Calculated properties

Within r²SCAN, RbPb2AsBr2(11-20) (P-6m2, hexagonal) (slab thickness = 4.3 Å) is found to have an EA of 2.87 eV. A 2D slab of HfSSe (P21/m, monoclinic) (2 layers thick) was studied in r2SCAN+D3(BJ), where its mean nearest-neighbor separation equals 2.573 Å, its vertical distance between the top and bottom atoms equals 9.288 Å and its average interlayer spacing equals 6.123 Å. the Au-Ag-In compound Au3AgIn (P3m1, trigonal) was studied in LDA, where its near-Fermi-level density of states (DOS, window half-width ≈ 0.4 eV) equals 0.307 states/eV per atom. Hf2ZrCN2 (Fmm2, orthorhombic) was studied in PBEsol, where its near-Fermi-level density of states (DOS, window half-width ≈ 0.4 eV) equals 0.230 states/eV per atom. Within r²SCAN, a neutral vacant Pd site in IrPt2PdSi4 (iridium platinum palladium silicide) (Pm, monoclinic) (+2% biaxial strain in the (001) plane of the ordered structure, 32-atom supercell, referenced to the pure elements) (remark: doubtful: it includes the strain energy of another functional's geometry) is found to have a defect formation energy of 2.42 eV. Within PBEsol, a neutral Pt antisite on the Ru site in Ru-Pt compound Ru3Pt (Pm-3m, cubic) (32-atom supercell) is found to have a mean outward relaxation of the nearest neighbours around the defect of 0.025 Å and a displacement d_max of the most displaced host atom of 0.027 Å. delta-tungsten mononitride was studied in SevenNet-0 (machine-learned potential), where its cell volume per atom equals 10.4 Å^3/atom. Experimentally, WN (P-6m2) has a volume of 10.23 Å³/atom (diffraction). Within PBE, Zr3RuW2Si3 (zirconium ruthenium tungsten silicide) (Amm2, orthorhombic) is found to have a calculated E_gap of 0.00 eV. The (0001) surface of corundum V2O3 (R-3c) (7.1 Å film) was studied in LDA (remark: doubtful: it includes the strain energy of another functional's geometry), where its surface energy equals 2.30 J/m^2. CSi4 (P1, triclinic) was studied in PBE, where its near-Fermi-level density of states (DOS, window half-width ≈ 0.4 eV) equals 0.082 states/eV per atom. Within PBEsol, Au2CuSn3 (P-3m1) is found to have a lowest zone-centre optic mode frequency (negative when imaginary) of 34.24 cm^-1. YSc2InN4 (yttrium scandium indium nitride) (I4/mmm, tetragonal) was studied in PET-OMAD-S (machine-learned potential), where its formation energy equals -1.39 eV/atom. Within PBEsol, a neutral Ta-on-Mo antisite (14-fold site) in Ta3WMo2 (Amm2) (36-atom cell) is found to have a near-Fermi-level density of states (DOS, window half-width ≈ 0.4 eV) of 0.718 states/eV per atom. A 2D slab of zinc(II) chloride (R-3m, rhombohedral) (4 layers thick) was studied in r2SCAN+rVV10, where its ionization potential (IP) equals 8.17 eV. Within r²SCAN, MgGeBr6 (R3) (remark: doubtful: it includes the strain energy of another functional's geometry) is found to have a formation energy of -1.08 eV/atom. A neutral vacant Cu site (16-fold site) in Lu-Cu compound LuCu5 (I-4m2, tetragonal) (-2% biaxial strain in the (001) plane, 24-atom supercell) was studied in BLYP, where its near-Fermi-level density of states (DOS, window half-width ≈ 0.4 eV) equals 0.449 states/eV per atom. Within WC, a 2D slab of ordered Mg0.5Cd0.5Cl2 (C2/m, monoclinic) (2 layers thick) is found to have an EA of 3.88 eV. Within PBE+D3(BJ), a neutral vacant Se site (site 2 of 3) in TaMoSSe3 (P3m1, trigonal) (24-atom supercell) is found to have a mean outward relaxation of the nearest neighbours around the defect of -0.023 Å and a displacement d_max of the most displaced host atom of 0.043 Å. A substitutional Si impurity in a sheet of carbon (Si doping level: 3.12%) was studied in RPBE (remark: doubtful), where its ionization potential (IP) equals 4.39 eV. Within SevenNet-l3i5+D3(BJ) (machine-learned potential), a 2D slab of ordered Sb2Se0.5S0.5Te2 (Pm, monoclinic) (2 layers thick) is found to have a cleavage energy Ecl of 0.40 J/m^2. V2NbWO8 (vanadium niobium tungsten oxide) (Imm2, orthorhombic) was studied in PBEsol, where its near-Fermi-level density of states (DOS, window half-width ≈ 0.4 eV) equals 0.499 states/eV per atom and its spin polarization ratio near the Fermi energy equals 23.59 %. Mg4ZnCdO6 (magnesium zinc cadmium oxide) (Cm, monoclinic) was studied in SevenNet-l3i5 (machine-learned potential), where its transverse wave speed cT in a polycrystalline solid equals 3.161 km/s and its ΘD (elastic) equals 449.7 K. A 2D slab of BiSbSeTe2 (R3m, rhombohedral) (1 ML) was studied in RPBE+D3 (remark: doubtful: differences from other cells or methods may come from unequal k-meshes, smearings or other settings), where its hole conductivity effective mass (directional harmonic mean) equals 0.294 m_e. HfSiC2(11-20) (P3m1, trigonal) (slab thickness = 6.6 Å) was studied in PBEsol, where its ionization potential (IP) equals 3.88 eV. An As-on-Te substitution (3-fold site) in GeBi2Te4 (R-3m, rhombohedral) (1 in every 16 substituted) was studied in rev-vdW-DF2, where its lattice parameter along the a axis equals 4.323 Å, its lattice parameter c equals 41.24 Å, its doped-site bond distance d_avg, averaged over the 3 nearest neighbours equals 2.851 Å and its ΔV_atom/V_atom equals -2.141 %. ordered Si1.5Ge1.5N4 (C2, monoclinic) was studied in PBEsol, where its bulk elastic modulus equals 228 GPa. A Ni-on-Ir substitution in A15 Mo3Ir (1 in every 8 substituted) was studied in PBEsol, where its substitution energy equals 0.52 eV. Within r²SCAN, neutral Li in an interstitial position in CuZnS2 (copper zinc sulfide) (P3m1, trigonal) ((0001) biaxial strain ε = +2%, 36-atom cell, relative to the pure elements) is found to have a defect formation energy of -2.26 eV. Within LDA, a neutral vacant vanadium site in vanadium(IV) selenide (P-3m1, trigonal) (+1.5% biaxial strain in the (0001) plane, 24-atom supercell) is found to have a near-Fermi-level density of states (DOS, window half-width ≈ 0.4 eV) of 0.678 states/eV per atom, a spin polarization ratio near the Fermi energy of 2.53 %, a total magnetic moment per cell of 1.402 μ_B and a max. atomic spin moment ms of 0.426 μ_B. SnGeSiN4 (Cc) was studied in HSE06@PBE, where its calculated E_gap equals 2.94 eV. The (11-20) surface of Zn2SeTe (P3m1) (8.2 Å film) was studied in PW91, where its calculated E_gap equals 2.03 eV. In experiments on bulk ZnSe0.5Te0.5 (alloy, F-43m), the band gap is 2.12 eV. Within PBEsol, B2 IrAl(110) (Pm-3m, cubic) (slab thickness = 8.5 Å) is found to have an electron work function of 5.16 eV.